Crystal & Symmetry & Case & experiment & Functional & Remark & Result \\
\hline
CuFeO$_{3}$H$_{2}$F & Cc, no. 9 & element: Fe & - & r²SCAN+U+V (U and V by linear response) & - & maximum local magnetic moment (r2SCAN+U+V) 3.93 μB \\
HfHgCl$_{6}$ & R-3, no. 148 & - & - & r²SCAN+rVV10 & - & calculated density 4.95 g cm⁻³; energy relative to the most stable decomposition products 25 meV per atom; cohesive energy 3.56 eV per atom \\
ZnCN$_{2}$ (zinc cyanamide) & I-4m2, no. 119 & - & - & r²SCAN+D4 & without LO-TO splitting & highest Γ-point phonon frequency 2111 cm-1 \\
A15 PbNb$_{3}$ & - & - & formation enthalpy = -41.6 kJ/mol (high-temperature direct synthesis calorimetry) & DFT-PBE & - & E$_{form}$ 0.12 eV per atom \\